formula	space group	case	functional	remark	result	observed
hexagonal Na6PBi	No. 187	neutral Na vacancy (VNa) (3-fold site), periodic cell with 24 atoms	HSEsol	doubtful: a missing or small moment may come from starting with too little spin, or none	net spin magnetization integrated over the cell 0.000 Bohr magnetons; largest on-site spin moment 0.000 Bohr magnetons	-
InBi	-	(100) film, about 10 Å thick, with Sb for the outermost Bi	GGA-PBEsol	-	N(E) within ~0.2 eV of EF 0.343 states/eV per atom	-
orthorhombic Ti2Al2CN (010) surface	No. 44	4.2 Å slab	GGA-PBE	-	calculated band gap Eg 0.00 eV	-
strontiofluorite (SrF2)	-	(111) surface plane, 16.9 Å slab	rev-vdW-DF2	-	electron affinity χ 1.67 eV	-
trigonal WSiC2 (11-20) surface	No. 156	7.7 Å slab	GGA-PBE	-	work function 4.59 eV	-
rhombohedral Na2H6SnO6	No. 148	atomically thin sheet, 1-layer	r²SCAN+D3(BJ)	-	electron affinity χ 1.67 eV	-
HfS2	-	neutral Hf vacancy (VHf) in a sheet, periodic cell with 36 atoms	GGA-PBE	-	work function 6.62 eV	-
Ge2BiSbTe5	P1	neutral Bi interstitial, 36-atom cell, from the pure elements	PET-OMat-S (machine-learned potential)	-	ΔEf 0.28 eV	-
TiO2	Fd-3m	F substituting for O, 25% F	GGA-PBE	doubtful	net spin magnetization integrated over the cell 1 Bohr magnetons; largest on-site spin moment 0.343 Bohr magnetons	-
trigonal ordered Mg0.25Cd0.25Zn0.5S	No. 156	neutral S self-interstitial (S(i)), +1.5% biaxial strain in the (0001) plane, 32-atom supercell	GGA-PBEsol	-	calculated largest spacing between adjacent energy levels near the Fermi level 1.133 eV; calculated energy gap between occupied and unoccupied states 1.133 eV	-
rhombohedral ordered CdS0.5Se0.5	No. 166	Te atom occupying a Se lattice site (TeSe), 1 of 7 replaced	optB88-vdW	-	N(E) within ~0.4 eV of EF 0.150 states/eV per atom	-
rhombohedral Pb2CGe	No. 160	-	GGA-PBEsol	-	average volume per atom 24.7 Å³/atom	-
trigonal In3As2Sb	No. 156	Si atom occupying a Sb lattice site (SiSb), 1 of 4 replaced	r²SCAN	-	a 4.378 Å; unit-cell edge length c 10.83 Å; average bond length at the dopant site (4 nearest neighbors) 2.579 Å; relative variation of the volume per atom -2.456 %	-
ordered CrSiTe0.5S2.5	-	atomically thin sheet	SevenNet-l3i5 (machine-learned potential)	not the ground state; doubtful: the cell and its end members may not have kept one structure	alloy formation energy referenced to the corresponding CrSiTe3 and CrSiS3 sheets 28.53 meV atom⁻¹	-
rhombohedral ordered AlP0.2As0.6Sb0.2 (11-20) surface	No. 160	6.1 Å slab	GGA-PBE	-	electron affinity χ 5.00 eV	-
wurtzite GaP	P63mc	-	HSE06@PBE	-	calculated band gap Eg 2.16 eV	GaP (P63mc): band gap 2.19 eV (nanostructure, film, 10 K, photoluminescence excitation)
tetragonal HfGa2 (001) surface	No. 141	18.9 Å slab	GGA-PBEsol	-	work function 3.99 eV	-
rhombohedral ordered Hf0.5Zr0.5 (10-10) surface	No. 166	4.6 Å slab	GGA-PBE	-	specific surface energy 1.64 J/m2	-
β-Ge3N4	-	S atom occupying a N lattice site (SN) (site 2 of 2), 1 of 16 replaced	SevenNet-0 (machine-learned potential)	-	substitution energy E_sub 1.52 eV	-
monoclinic NbWS4	No. 8	atomically thin sheet, 2-layer-thick film	optB88-vdW	-	cleavage energy Ecl 0.50 J/m2	-
trigonal WNbS3Te	No. 156	-	rSCAN	doubtful	N(E) within ~0.4 eV of EF 0.466 states/eV per atom	-
ordered Ga0.5Al0.5N	-	(110) slab, ~8 Å slab cut parallel to {100} of the cubic parent structure, with B occupying the outermost Al sites	r²SCAN	-	N(E) within ~0.2 eV of EF 0.083 states/eV per atom	-
CrO2	-	(001) slab, around 7 angstroms thick, outermost oxygen swapped out for sulfur	GGA-PBE	-	calculated band gap Eg 0.00 eV	-
orthorhombic ordered Sn0.5Si0.5O2 (110) surface	No. 20	15.8 Å slab	revPBE+D3(BJ)	-	calculated minimum direct band gap 2.717 eV	-
trigonal ZrSiC2	No. 156	La atom occupying a Zr lattice site (LaZr) (site 1 of 2), 1 of 8 replaced	GGA-PBE	-	net spin magnetization integrated over the cell 0.992 Bohr magnetons; largest on-site spin moment 0.303 Bohr magnetons	-
cubic Mg3P2	No. 206	Ge atom occupying a P lattice site (GeP) (site 1 of 2), 1 of 16 replaced	revTPSS	doubtful: it includes the strain energy of another functional's geometry	substitution energy E_sub 2.48 eV	-
tetragonal rutile VO2 (100) surface	-	11.3 Å slab	GGA-PBEsol	-	work function 5.77 eV	VO2 (P21/c): work function 4.81 eV
tetragonal MgMnN2	No. 122	-	MACE-MPA-0 (machine-learned potential)	-	ΔEf -0.52 eV atom⁻¹	-
Hg2ZnTe3	Imm2	(010) surface, 13.7 Å film	GGA-PBE	-	mean nearest-neighbor separation 2.734 Å; geometric slab thickness excluding atomic radii 11.68 Å; minimum nearest-neighbour distance 2.648 Å	-
antifluorite Li2Te	Fm-3m	As substituting for Te, 25% As	HSEsol	doubtful	net spin magnetization integrated over the cell 0.250 Bohr magnetons; largest on-site spin moment 0.100 Bohr magnetons	-
TiSnSe4	P2/m	sheet, 1 layer	rVV10	-	work function 5.73 eV	-
rhombohedral ordered InP0.4As0.6 (11-20) surface	No. 160	4.3 Å slab	PBE+D3(BJ)	-	electron affinity χ 3.33 eV	-